According to LDA, platinum digermanide (P6/mmm) has a DOS near E_F (about ±0.2 eV) of 0.730 states/eV per atom and an average band velocity magnitude at E_F of 5.632 10⁵ m/s.

At the LDA level, Li2Be2CTe (P4mm) shows a DOS near E_F (about ±0.2 eV) of 0.174 states/eV per atom.

According to PBE+D3(BJ), trigonal tellurium (P3121) (-2% axial strain in the [11-20] direction) has a lowest Γ-point phonon frequency excluding acoustic modes (imaginary reported as negative) of 78.26 cm^-1.

At the PBE level, the Mn-Au-Zn compound Mn4AuZn3 (P4/mmm) (+1% [100] uniaxial strain, lateral dimensions fixed) shows an average nearest-neighbor distance of 2.655 Å, a shortest Mn–X distance (X in the first shell) of 2.628 Å and a maximum first-shell bond length around manganese of 3.353 Å.

According to r²SCAN, YNiC2 (Amm2) (on the lattice of LaNiC2) has a calculated band gap of 0.0 eV.

According to MACE-MPA-0 (machine-learned potential), Ga2CO (R-3m) has a lowest Γ-point phonon frequency excluding acoustic modes (imaginary reported as negative) of -227.9 cm^-1.

According to HSE06@PBE, wurtzite AlSb (P63mc) has a calculated band gap of 1.5 eV. When AlSb (F-43m) is measured, the band gap is 1.62 eV (300 K).

At the PBEsol level, SrAl2B2O7 (R32) shows an average volume per atom of 14 A^3/atom. Measurements on it find a volume of 13.84 Å³/atom (diffraction).

At the mBJ level, monoclinic hafnium dioxide (+1.5% (001) biaxial strain) shows a calculated direct band gap of 5.713 eV. When unstrained HfO2 (monoclinic, P21/c) is measured, the smallest direct gap is 5.61 eV (powder, 300 K, diffuse reflectance).

At the r²SCAN level, the Ta-Al compound Ta3Al5 (Pmmm) shows a unit-cell edge length a of 3.856 Å, a cell length b of 4.050 Å, a c of 8.247 Å, a calculated density of 8.738 g/cm³, an average nearest-neighbor distance of 2.758 Å and a shortest Al–X distance (X in the first shell) of 2.719 Å.

According to PBE, InGaAlAs3 (P3m1) (remark: doubtful: the gap is so narrow that the bands may be inverted) has an electron effective mass of 0.03 mₑ.

At the PBE level, a sheet of BiSBr shows an electron affinity (EA) of 4.9 eV.

At the PBEsol level, the Co-Ag-Al compound CoAg2Al (P3m1) (under 10 GPa pressure) shows a calculated band gap of 0.0 eV.

At the PET-OMAD-S+D3(BJ) (machine-learned potential) level, Hf2ZrS6 (C2/m) (+0.5% biaxial strain in the (001) plane) shows an average volume per atom of 20 A^3/atom.

According to PBEsol, CoPt (P63/mmc) (spins alternating (0001) planes) has an average volume per atom of 13 A^3/atom. When CoPt (P4/mmm) is measured, the volume is 13.34 Å³/atom (diffraction).

At the PBE level, the gallium aluminum arsenide GaAl2As3 (I-4m2) shows a harmonic mean of the directional hole effective masses of 0.187 mₑ.

According to PBE, NaCu4S3 (P4/mmm) has an average volume per atom of 17 A^3/atom.

At the HSE06@PBE level, ordered WS1.75Se0.25 (P3m1) (-1% axial strain in the [11-20] direction) shows a calculated band gap of 1.3 eV.

According to PBE, the tin lead sulfide SnPb2S3 (I4/mmm) (+0.75% axial strain in the [001] direction) has an average volume per atom of 27 A^3/atom.

At the PET-OMat-S (machine-learned potential) level, Ag2ZnO2 (P21/c) (-1% biaxial strain in the (100) plane) shows an average volume per atom of 15 A^3/atom.

According to PBEsol, ordered Mg0.5Zn0.5O (R-3m) (+1% axial strain in the [11-20] direction) has a lowest Γ-point phonon frequency excluding acoustic modes (imaginary reported as negative) of 108.8 cm^-1, an ε_∞ (isotropic average) of 4.120 and an isotropically averaged refractive index n(λ → ∞) of 2.030.

According to PET-OMAD-S (machine-learned potential), Sc3Ga2N5 (C2/m) (remark: without LO-TO splitting) has an ω_max(Γ) of 618 cm^-1.

At the LDA level, germanium monotelluride (Ibam) (remark: doubtful: it includes the strain energy of another functional's geometry) shows a ΔH_f of 0.1 eV per atom. Experiment gives GeTe (R3m) a formation enthalpy of -7.8 kcal/mol (298 K).

According to r²SCAN, maricite sodium manganese(II) phosphate (Pnma) (-1.5% (100) biaxial strain) (remark: not the ground state) has an electron effective mass of 0.46 mₑ.